Simulation summary

Task: estimate the DFT (PBE) result for dilithium carbonate (Li$_2$CO$_3$) (No. 176).
Answer: density ρ 2.200 g/cc, mean nearest-neighbour distance 1.547 Å, cell length a 4.822 Å, lattice parameter c 5.541 Å and average Li-site bond length (first coordination sphere) 2.296 Å
As measured, Li2CO3 (monoclinic, C2/c) has a density of 2.11 g/cm³ (298 K).

Q: What does DFT (PBEsol) give for beta-tritin tetranitride (No. 176)?
A: The density ρ is 5.899 g/cc, the mean nearest-neighbour distance is 2.030 Å, the cell length a is 8.832 Å, the lattice parameter c is 3.435 Å and the mean bond length between the Sn site and its 4 nearest neighbours is 2.040 Å.
Experiment gives Sn3N4 (γ, spinel, Fd-3m) a density of 7.42 g/cm³.

Task: estimate the DFT (PBE) result for Cu$_2$CdSnO$_4$ (No. 12).
Answer: computed band gap 0.00 eV

Task: estimate the PBE+D3 result for LiOH (P4/nmm) (+0.75% uniaxial strain along [100]).
Answer: V/N 8.5 A^3/atom
In experiments on unstrained LiOH (P4/nmm), the volume is 9.08 Å³/atom (diffraction).

Q: What does DFT (r2SCAN) give for SnSi$_4$C$_2$Ge$_3$ (No. 8)?
A: The V/N is 17.5 A^3/atom.

Q: What does GW (G0W0 from PBE) give for 2H-copper scandium oxide (No. 194)?
A: The computed band gap is 3.53 eV.
Experimentally, CuScO2 (3-layer polytype, R-3m) has an optical gap of 3.88 eV (powder, UV-vis absorption spectra).

Task: estimate the DFT (PBE) result for Mo$_7$CrN$_8$ (No. 8) ((001)-plane biaxial strain: -1.5%).
Answer: V/N 9.7 A^3/atom

Q: What does DFT (LDA) give for CsAu (Pm-3m) (-2.25% uniaxial strain along [111], other dimensions held)?
A: The mean nearest-neighbour distance is 3.434 Å, the minimum first-shell coordination distance d$_{min}$ of Au is 3.434 Å and the longest Au bond length in the first coordination shell is 3.504 Å.